Simulation summary

Calculations on LuGa2Ge2 in I4/mmm with BEEF-vdW yield a D(E) averaged from about 0.2 eV below to about 0.2 eV above E_F of 0.401 states/eV per atom.

With r²SCAN+SOC, we obtain for LuCuSn in P6₃mc a D(E) averaged from about 0.2 eV below to about 0.2 eV above E_F of 0.127 states/eV per atom.

With HISS, we obtain for AgFeSb in P4/nmm a D(E) averaged from about 0.2 eV below to about 0.2 eV above E_F of 0.228 states/eV per atom, a spin polarization ratio near the Fermi energy of 18.00 % and a highest spin moment of any atom of 3.198 μ_B.

With DFT (PBEsol), we obtain for Mn₃AuN in Pm3̄m (remark: not the ground state) a D(E) averaged from about 0.2 eV below to about 0.2 eV above E_F of 0.763 states/eV per atom, a spin polarization ratio near the Fermi energy of -6.88 % and a highest spin moment of any atom of 2.874 μ_B.

Calculations on CaF2-type NiSi₂ (-1% biaxial strain parallel to (001)) with r²SCAN+rVV10 yield a D(E) averaged from about 0.2 eV below to about 0.2 eV above E_F of 0.270 states/eV per atom, a mean magnitude of the group velocity on the Fermi surface of 6.534 10⁵ m/s, a Drude plasma energy ħω_p averaged over directions of 5.281 eV, an in-plane Drude plasma frequency of 5.176 eV, a c-axis Drude plasma frequency of 5.486 eV and a product of resistivity and electron mean free path, averaged over directions of 14.08 10⁻¹⁶ Ω m². In experiments on unstrained NiSi2 (Fm-3m), the plasma energy is 4.6 eV (Drude fit to optical constants). In experiments on unstrained NiSi2 (Fm-3m), the plasma energy is 4.6 eV.

With HSE06 hybrid DFT, we obtain for CaLaCu₄ in Imm2 a D(E) averaged from about 0.2 eV below to about 0.2 eV above E_F of 0.450 states/eV per atom.

With LAK, we obtain for Mn₅Fe in P6̄2m (+3.38% [112̄0]/[11̄00] shear strain) a D(E) averaged from about 0.2 eV below to about 0.2 eV above E_F of 1.185 states/eV per atom.

With HSE03, we obtain for Hf₂Ti₂CN₃ in P3̄m1 (constrained to the Hf₂Zr₂CN₃ lattice) a D(E) averaged from about 0.2 eV below to about 0.2 eV above E_F of 0.267 states/eV per atom.

With HSE12s, we obtain for WHfSi2 in P21/m a D(E) averaged from about 0.2 eV below to about 0.2 eV above E_F of 0.183 states/eV per atom.

Calculations on In3As2 in P-3m1 with SOGGA11 yield a D(E) averaged from about 0.2 eV below to about 0.2 eV above E_F of 0.328 states/eV per atom.

With DFT (PBEsol), we obtain for HfTiNbSn in P4mm a D(E) averaged from about 0.2 eV below to about 0.2 eV above E_F of 0.697 states/eV per atom, a mean magnitude of the group velocity on the Fermi surface of 3.772 10⁵ m/s, a G_VRH of 53.58 GPa, a polycrystalline Young's modulus (Hill) of 141.1 GPa, an elastic stiffness constant C11 of 173.6 GPa and an elastic stiffness constant C12 of 115.0 GPa.

With BLYP, we obtain for Fe₄Ga₃ in I4/mmm a D(E) averaged from about 0.2 eV below to about 0.2 eV above E_F of 0.546 states/eV per atom, a spin polarization ratio near the Fermi energy of -19.34 % and a highest spin moment of any atom of 2.314 μ_B.